Q: What does r2SCAN give for AcTcSi (space group P4/nmm)?
A: The formation energy is -0.5 eV/atom.

Task: estimate the r2SCAN result for EuHfZr2N4 (space group R3m).
Answer: formation energy -1.8 eV/atom

Task: estimate the r2SCAN result for KBa$_4$B$_3$P$_6$ (space group Im$\bar{3}$m).
Answer: formation energy -0.8 eV/atom

Q: What does r2SCAN give for IrSn2 (space group I4/mcm)?
A: The formation energy is -0.2 eV/atom.

Task: estimate the r2SCAN+rVV10 result for Hg2Zn2(SO4)3 (space group C2/c) (no spin).
Answer: formation energy -1.4 eV/atom

Task: estimate the r2SCAN+D4 result for HfSeS (space group P-3m1).
Answer: formation energy -1.7 eV/atom

Q: What does r2SCAN give for Sc2ReC3 (space group P63/mmc)?
A: The formation energy is -0.4 eV/atom.

Q: What does r2SCAN give for CaMgAg$_2$ (space group Fm$\bar{3}$m)?
A: The formation energy is -0.2 eV/atom.

Task: estimate the HSE06 result for ZnSbAsO6 (space group P312).
Answer: formation energy -1.3 eV/atom

Task: estimate the r2SCAN result for ordered Ba$_{0.5}$Sr$_{0.5}$Cu (space group P6$_3$mc).
Answer: formation energy -0.1 eV/atom

Q: What does r2SCAN give for YAuSi (space group P6$_3$mc)?
A: The formation energy is -0.9 eV/atom.

Task: estimate the r2SCAN+rVV10 result for brannerite-type CeTi$_2$O$_6$.
Answer: formation energy -3.5 eV/atom
In the lab, it shows a formation enthalpy of -3.396 eV/atom (298 K, oxide melt drop solution calorimetry).